First-principles data

| Crystal | Symmetry | System | Theory | Remark | Result | lab value |
|---|---|---|---|---|---|---|
| δ-ZrH2 | - | - | r2SCAN meta-GGA | - | density of states within about 0.2 eV of the Fermi level 0.438 states/eV per atom; mean Fermi velocity 2.693 10⁵ m/s | - |
| HfTi2Ni3Sn3 | Imm2 | +1.6% uniaxial strain along [001] | DFT (PBE) | - | longest distance from Ni to its first shell of neighbours 2.668 Å; mean transverse strain -0.389 % | - |
| B1 TiC | - | +0.75% biaxial strain in the (001) plane | PET-OMat-S (machine-learned potential) | - | lowest optical phonon at the zone centre (negative if imaginary) 445.2 cm⁻¹ | - |
| ordered Ge0.375Si0.625 | R3m | - | DFT (PBEsol) | - | volume 21 Å³ per atom | - |
| V3Ga3N8 | Pm | +3% uniaxial strain along [001] | HSE06 hybrid DFT | - | calculated smallest direct gap 1.671 eV | - |
| LaAu | Pm-3m | - | PET-OMAD-S (machine-learned potential) | - | bulk modulus 74 GPa | - |
| Al8Cu4Y | I4/mmm | +2% biaxial strain in the (100) plane | DFT (PBE) | - | volume 16 Å³ per atom | - |
| ordered GeS0.2Se0.2Te0.6 | Cm | +3% uniaxial strain along [010], other dimensions held | DFT-LDA | doubtful: the gap is so narrow that the bands may be inverted | hole mass (harmonic mean over directions) 0.136 m_e | - |
| ordered Hf0.5Ti0.5O2 | C2/m | +3% biaxial strain in the (010) plane, other dimensions held | HSE06 hybrid DFT | - | calculated smallest direct gap 4.350 eV | - |
| SeS | P1 | P1 order with 67% unlike pairs | PET-MAD-S 1.6 (machine-learned potential) | doubtful: it includes the strain energy of another functional's geometry | formation energy 0.1 eV per atom | - |
| GaZnHgP2 | P2/m | - | DFT-LDA | - | density of states within about 0.2 eV of the Fermi level 0.326 states/eV per atom | - |
| HgPbSeTe | P6_3mc | +0.8% biaxial strain in the (0001) plane | DFT-LDA | - | calculated band gap 0.5 eV | - |
| Ca3NP | Pm-3m | - | PBE+D3 | - | volume 20 Å³ per atom | volume = 21.16 Å³/atom (diffraction) |
| B2 PdMn | - | +0.5% biaxial strain in the (001) plane | DFT (PBEsol) | - | volume 14 Å³ per atom | unstrained PdMn (Pm-3m): volume = 15.63 Å³/atom (diffraction) |
| ZnSiN2 | R3m | +2.4% biaxial strain in the (0001) plane | DFT-LDA | - | volume 11 Å³ per atom | - |
| AgBP2S6 | - | atomically thin sheet | r2SCAN+rVV10 | without LO-TO splitting | highest zone-center phonon 665 cm⁻¹ | - |
| ordered Hf0.5Zr0.5N | P-3m1 | -0.75% uniaxial strain along [11-20] | DFT (PBEsol) | - | density of states within about 0.2 eV of the Fermi level 0.279 states/eV per atom | - |
| MoPdTe4 | P-3m1 | at 2 GPa | rev-vdW-DF2 | - | lattice constant a 3.808 Å; lattice constant c 11.66 Å; density 8.083 g/cm³; mean distance to the nearest neighbour 2.713 Å; shortest distance from Mo to its first shell of neighbours 2.764 Å; longest distance from Mo to its first shell of neighbours 2.764 Å | - |
| HfV4S5Se5 | P3m1 | at 2 GPa | PBE+D3(BJ) | - | density of states within about 0.4 eV of the Fermi level 0.599 states/eV per atom; largest spin moment on one atom 0.851 μB | - |
| Ag3BO3 | R-3c | +1.5% biaxial strain in the (0001) plane | PET-OMAD-S (machine-learned potential) | doubtful: it relaxed to a cell whose proportions differ from the given one's by over 8% | volume 13 Å³ per atom | unstrained Ag3BO3 (R-3c): volume = 13.59 Å³/atom (diffraction) |
| Co5Fe6V | Cmmm | +2.25% shear strain between [100] and [010] | DFT (PBE) | doubtful | calculated band gap 0.0 eV | - |
| Ru3NbTa2 | P4/mmm | -3% biaxial strain in the (001) plane | PW91 | - | density of states within about 0.2 eV of the Fermi level 0.899 states/eV per atom | - |
| Mg3P2 | Pn-3m | -1.5% biaxial strain in the (111) plane | SevenNet-0 (machine-learned potential) | - | lowest optical phonon at the zone centre (negative if imaginary) 41.45 cm⁻¹ | - |
| PbZnSe2 | R-3m | -2.4% biaxial strain in the (0001) plane | revPBE+D3(BJ) | without LO-TO splitting | highest zone-center phonon 173 cm⁻¹ | - |